We ran r2SCAN on V2WRuP4 in P2_1 and found that its maximum atomic magnetic moment μ_max is 1.04 μB, its volume magnetization μ_0M is 0.00 T, its magnitude of the spin polarisation P at the Fermi energy is 0.0 % and its lowest energy among non-FM spin configurations, referenced to FM is -6 meV per magnetic atom. We ran r2SCAN on SnS2 in P4_2/mnm and found that its heat of formation is -0.31 eV atom⁻¹. Measurements on SnS2 (P-3m1) find a formation enthalpy of -40 kcal/mol (298 K). We ran r2SCAN on Rb2NaMnF6 in I4/mmm (remark: the magnetic order is undecided) and found that its magnetic moment per atom is 0.40 μ_B/atom. We ran HSEsol on Cs2AgSb in Cmcm and found that its volume per atom is 40.7 Å^3/atom. We ran HSE06 on ordered PbTe0.5Se0.5 in R-3m and found that its calculated bandgap is 0.94 eV. In experiments on PbTe0.5Se0.5 (alloy, Fm-3m), the band gap is 0.3 eV (300 K, optical gap). We ran r2SCAN on NaNi2O4 in I41/amd and found that its volumetric mass density is 4.72 g/cc, its cohesive energy of the solid is 4.26 eV atom⁻¹ and its density of states at the Fermi level is 0.54 per eV per atom. We ran r²SCAN+rVV10 on NbWS4 in Pm and found that its volume per atom is 18.7 Å^3/atom. When Zr2HgGe2Te2 in I4/mmm is calculated with r2SCAN, the volume per atom is 25.4 Å^3/atom. When Ti6WB2 in Cmmm is calculated with r2SCAN, the volumetric mass density is 6.43 g/cc, the formation energy with respect to competing phases is 85 meV per atom, the cohesive energy of the solid is 5.70 eV atom⁻¹ and the density of states at the Fermi level is 1.06 per eV per atom. We ran evGW0 from PBE on RbSnClF2 in Cm and found that its evGW0 direct band gap is 6.18 eV. We ran r²SCAN+rVV10 on NaBiTe2 in R-3m and found that its heat of formation is -0.64 eV atom⁻¹. We ran HSE06 on ordered TlBr0.5Cl0.5 in R-3m and found that its calculated smallest direct gap is 2.83 eV.